Computed values

According to LDA, an atomically thin sheet of tantalum diselenide has a calculated E_gap of 0.00 eV.

According to r²SCAN+SOC, thorium nitride bromide (P4/nmm) has a formation energy of -2.29 eV atom⁻¹.

At the PBE+D3(BJ) level, an atomically thin sheet of bismuth selenide (two layers, parallel, Se over a deeper Se) shows an EA of 5.06 eV.

According to vdW-DF-cx, an atomically thin sheet of AsSbSe2Te (remark: doubtful: it includes the strain energy of another functional's geometry) has a formation energy of -0.05 eV atom⁻¹.

At the HSE06@PBE level, ordered Mo0.5W0.5Se1.5Te0.5 (P3m1) (1 + 1 superlattice) shows a calculated E_gap of 1.06 eV.

According to PBE, CuPt-ordered Ga0.5Al0.5As (R3m) has a directionally averaged hole effective mass (harmonic mean) of 0.145 m_0.

At the r2SCAN level, NaInSe2 (I-42d) shows a mean atomic volume of 30.3 Å^3/atom. When NaInSe2 (R-3m) is measured, the volume is 23.79 Å³/atom (diffraction).

At the rSCAN level, Ag5CuSn2 (Pmm2) (remark: doubtful: it includes the strain energy of another functional's geometry) shows a formation energy of 0.06 eV atom⁻¹.

According to PBE+D3(BJ), an atomically thin sheet of niobium disulfide (two layers, turned 180°, S over Nb) has a lattice parameter a of 3.305 Å, a mean distance to the closest neighbouring atom of 2.467 Å, a geometric thickness (center to center of the outermost atoms) of 9.121 Å and an interlayer separation d (center to center) of 5.985 Å.

At the GW (G0W0@PBE) level, ordered SnS1.5Te0.5 (C2) shows a calculated E_gap of 2.48 eV.

At the PBEsol level, RhNiCu (Imm2) shows a mean atomic volume of 11.9 Å^3/atom.

At the LDA level, an atomically thin sheet of PtSSe (two layers, parallel, Se over S) shows a calculated E_gap of 0.89 eV.